Simulation summary

Task: estimate the HSE06 result for monoclinic Rb3Cr3TeS5 (space group Cm).
Answer: cell volume per atom 23.1 Å^3/atom

Measurements on unstrained V2O5 (layered V2O5 (PDF 41-1426), Pmmn) find a highest zone-centre phonon of 996 cm⁻¹ (powder, operando Raman spectroscopy).
Q: What does r²SCAN give for high-pressure δ-V2O5 (ε_biax = +4.5% in the (010) plane) (remark: without LO-TO splitting)?
A: The highest-frequency Γ mode without LO–TO splitting is 955 cm^-1.

Q: What does HSE06+D3(BJ) give for triclinic Sc2Si4O11 (space group P-1)?
A: The conduction-band effective mass is 1.15 m0.

In experiments on Al0.75Ga0.25N (alloy, wurtzite, P63mc), the band gap is 5.25 eV (film, 300 K, deep-UV photoluminescence).
Q: What does GW (G0W0@r2SCAN) give for tetragonal GaAl3N4 (space group P-4m2) (ε_biax = -1% in the (100) plane)?
A: The computed energy gap is 4.71 eV.

When BN (cubic, F-43m) is measured, the hole mobility is 500 cm²/(V s) (5e+18 carriers per cm³, Hall mobility, p-type). When BN (zincblende, F-43m) is measured, the electron mobility is 200 cm²/(V s) (n-type, highest achieved, donor density 6e16 cm-3).
Task: estimate the PBEsol on HSE06 bands + spin-orbit coupling result for wurtzite BN (uniaxial [1-100] strain of +2.4%).
Answer: mean mobility of electrons over crystal directions at 300 K 2165 cm2/V·s, longitudinal electron mobility (parallel to stress, 300 K) 1855 cm2/V·s, mean electron mobility transverse to the applied stress at 300 K 2319 cm2/V·s, direction-averaged hole drift mobility at 300 K 675.2 cm2/V·s, hole mobility parallel to the applied stress at 300 K 382.0 cm2/V·s and mean transverse hole mobility μ_h (⊥ loading axis, T = 300 K) 821.9 cm2/V·s

Q: What does HSE06 give for monoclinic ZrMoSi2 (space group P2_1/m)?
A: The heat of formation is -0.59 eV/atom.

Q: What does HSE06 give for rhombohedral Cd2Be4S5Se (space group R3m)?
A: The volumetric mass density is 3.817 g cm⁻³, the mean nearest-neighbour distance is 2.163 Å, the cell parameter a is 3.676 Å, the c-axis lattice parameter is 55.78 Å and the average distance from the Be site to its 4 nearest neighbors is 2.189 Å.

Task: estimate the r²SCAN result for rhombohedral BaRh2As (space group R-3m) (remark: doubtful).
Answer: bulk resistivity × MFP, c direction 49.77 10⁻¹⁶ Ω m²

Q: What does PET-OMat-S (machine-learned potential) give for monoclinic Y4GaN5 (space group C2/m)?
A: The heat of formation is -1.36 eV/atom.

Task: estimate the HSE06 result for rhombohedral Ni3Ag3O4 (space group R-3m) (remark: doubtful: the cell isn't fully relaxed).
Answer: computed energy gap 0.00 eV

In experiments on HgO (P3221), a = 3.577, c = 8.681 Å (diffraction) and the density is 11.14 g/cm³ (trigonal).
Task: estimate the HSE06+D3 result for trigonal HgO (space group P3_221).
Answer: cell parameter a 3.673 Å, c-axis lattice parameter 8.850 Å and volumetric mass density 10.44 g cm⁻³

As measured, NaSi (C2/c) has a volume of 24.23 Å³/atom (293 K, diffraction).
Q: What does rev-vdW-DF2 give for NaSi (space group P3m1)?
A: The cell volume per atom is 25.8 Å^3/atom.

Q: What does rVV10 give for rhombohedral Ge3Bi2S6 (space group R3m) (remark: without LO-TO splitting)?
A: The highest-frequency Γ mode without LO–TO splitting is 283 cm^-1.

Q: What does MS0 give for BeAg2SnSe4 (space group I-42m)?
A: The cell volume per atom is 24.3 Å^3/atom.

Task: estimate the r²SCAN result for rhombohedral Pb2Ge2STe3 (space group R3m) (ε_biax = +1.2% in the (0001) plane).
Answer: cell volume per atom 30.0 Å^3/atom

Q: What does PET-OMat-S (machine-learned potential) give for Lu2Ti2O7 (space group C2/m) (+3% uniaxial strain along [001])?
A: The minimum optical phonon frequency ω_min at the Γ point (imaginary modes negative) is 99.37 cm^-1.

Task: estimate the PBEsol result for In2SbGaAlAs5 (space group Cm) (remark: without LO-TO splitting).
Answer: highest-frequency Γ mode without LO–TO splitting 342 cm^-1

Task: estimate the HSE12s result for trigonal GaSb3As4 (space group P-3m1).
Answer: computed energy gap 0.00 eV

Task: estimate the PBEsol result for CdTl4P4S (space group R3m) (at 0.5 GPa) (remark: without LO-TO splitting).
Answer: highest-frequency Γ mode without LO–TO splitting 309 cm^-1

Task: estimate the WC result for trigonal Pd2AuSn2 (space group P-3m1).
Answer: density of states within about 0.2 eV of the Fermi energy 0.283 states/eV per atom

Q: What does mBEEF give for MgCdGe4 (space group P2/m) (remark: doubtful: it includes the strain energy of another functional's geometry)?
A: The mixing energy relative to MgGe2 and CdGe2 in the R-3m structure is 9.097 meV/atom.

Q: What does PBEsol give for Hf8TeSeS2 (space group Imm2)?
A: The longitudinal sound velocity v_l (polycrystalline) is 4.442 km s⁻¹, the isotropic aggregate V_S is 2.550 km s⁻¹ and the elastic Debye temperature θ_D is 309.9 K.

When unstrained InGaO3 (β-Ga2O3 type, C2/m) is measured, the band gap is 3.3 eV (approximate).
Task: estimate the MS-B86bl result for InGaO3 (space group Cmc21) (-1.5% uniaxial strain along [100]).
Answer: computed minimum direct band gap 2.095 eV

Q: What does PET-OMat-S (machine-learned potential) give for K3SbTe4 (space group I-43m)?
A: The cell volume per atom is 40.5 Å^3/atom.

Q: What does PBEsol give for trigonal TiWAlC (space group P-3m1)?
A: The density of states within about 0.2 eV of the Fermi energy is 0.339 states/eV per atom, the G_H is 122.3 GPa, the VRH-averaged elastic modulus E is 296.9 GPa, the C11 is 306.9 GPa, the C12 is 54.28 GPa and the C13 is 132.3 GPa.

Task: estimate the PET-MAD-S 1.6 (machine-learned potential) result for tetragonal Ba2Zn2AsSbF2 (space group P4mm) (uniaxial [100] strain of -0.5%).
Answer: cell volume per atom 22.7 Å^3/atom

Task: estimate the r2SCAN+rVV10 result for B4N2AsP (space group Pm).
Answer: cell volume per atom 9.0 Å^3/atom

As measured, TiRu (Pm-3m) has a volume of 14.47 Å³/atom (diffraction).
Task: estimate the PET-OMat-S (machine-learned potential) result for orthorhombic TiRu (space group Pnma).
Answer: cell volume per atom 15.1 Å^3/atom

Q: What does PBEsol give for tetragonal In2BiSb (space group P-4m2)?
A: The B_0 is 39 GPa.

Experimentally, ZnS (F-43m) has a highest zone-centre phonon of 278 cm⁻¹ (at 16 K, by Raman scattering).
Q: What does PBEsol give for rhombohedral ZnS (space group R3m) (remark: without LO-TO splitting)?
A: The highest-frequency Γ mode without LO–TO splitting is 337 cm^-1.

Q: What does PET-OMat-S (machine-learned potential) give for PtPd2 (space group Cmcm) (-4.5% uniaxial strain along [001], other dimensions held)?
A: The minimum optical phonon frequency ω_min at the Γ point (imaginary modes negative) is 100.5 cm^-1.

Experimentally, unstrained GaAs (F-43m) has a volume of 22.59 Å³/atom (diffraction).
Task: estimate the PET-OMat-S+D3(BJ) (machine-learned potential) result for zinc blende GaAs (space group F-43m) (uniaxial [111] strain of +3.6%).
Answer: cell volume per atom 23.5 Å^3/atom